{"formula": "ThGe", "sg": "P63/mmc", "experiment": "ThGe (Fm-3m): volume 27.45 Å³/atom (diffraction)", "xc": "r2SCAN", "volume [Å³ per atom]": 34.4}